Calculated properties

| Compound | Symmetry | System | Functional | Remark | Result | experiment |
|---|---|---|---|---|---|---|
| ordered MoTe1.5S0.5 | - | ultrathin sheet | rSCAN | doubtful | E_vac − E_CBM 4.2 eV | - |
| trigonal SiC | P3m1 | -1.5% (10-10) biaxial strain | PBE+D3(BJ) | - | CBM effective mass 0.35 mₑ | unstrained SiC (phase not stated): electron mass = 0.6 m_e |
| WSnTe4 | P3m1 | - | rVV10 | - | heat of formation 0.2 eV per atom | - |
| trigonal InGa3N3Sb | P3m1 | +2% (0001) biaxial strain | rev-vdW-DF2 | - | lattice parameter a 3.267 Å; c lattice constant 14.27 Å; ρ_calc 6.140 g/cm^3; average nearest-neighbour interatomic distance 2.110 Å; minimum first-shell coordination distance d_min of In 2.263 Å; longest In–X distance (X = first-shell neighbor) 2.263 Å | - |
| cubic Cs2InYBr6 | Fm-3m | - | PBE | - | calculated direct band gap 2.830 eV | - |
| orthorhombic ordered Ge0.125Si0.875 | Pmm2 | at 3 GPa | rSCAN | - | calculated bandgap energy 0.7 eV | - |
| monoclinic Cd2Sn2GeO8 | C2/m | - | PBEsol | doubtful | directional harmonic mean hole mass ⟨1/m_h*⟩⁻¹ 1.272 mₑ | - |
| tetragonal SrAgSF | P4/nmm | - | PBEsol | - | lattice parameter a 4.040 Å; c lattice constant 8.914 Å; ρ_calc 5.629 g/cm^3; average nearest-neighbour interatomic distance 2.554 Å; minimum first-shell coordination distance d_min of F 2.464 Å; longest F–X distance (X = first-shell neighbor) 2.464 Å | a = 4.059 Å |
| ZrB2 | P6/mmm | on the lattice of AlB2 | PBE | - | min. optical phonon freq. at Γ (imag. as negative) 569.5 cm-1 | - |
| monoclinic ordered PdGe0.5Si0.5 | P21 | with the lattice vectors of Ni2GeSi | PBEsol | - | density of states within about 0.2 eV of the Fermi energy 0.257 states/eV per atom | - |
| CdMnTe2 | R3m | - | PBE | not the ground state | lattice parameter a 4.599 Å; c lattice constant 22.29 Å; ρ_calc 5.155 g/cm^3; average nearest-neighbour interatomic distance 2.771 Å; closest interatomic contact involving cadmium 2.851 Å | - |
| orthorhombic HfGeSi2O8 | Pmmm | - | PET-OMat-S (machine-learned potential) | - | min. optical phonon freq. at Γ (imag. as negative) -106.2 cm-1 | - |
| orthorhombic NaLiB2F8 | Amm2 | - | PBEsol | - | heat of formation -3.0 eV per atom | - |
| PtSe2 | - | ultrathin sheet | RPBE | - | E_vac − E_CBM 4.2 eV | - |
| rhombohedral Pb6SnS7 | R-3 | - | WC | - | calculated bandgap energy 0.0 eV | - |
| β-Si3N4 | P63/m | started as P63/m | PET-OMat-S (machine-learned potential) | - | heat of formation -1.2 eV per atom | formation enthalpy = -828 kJ/mol, or -1.226 eV/atom (powder, 298.15 K, fluorine combustion calorimetry) |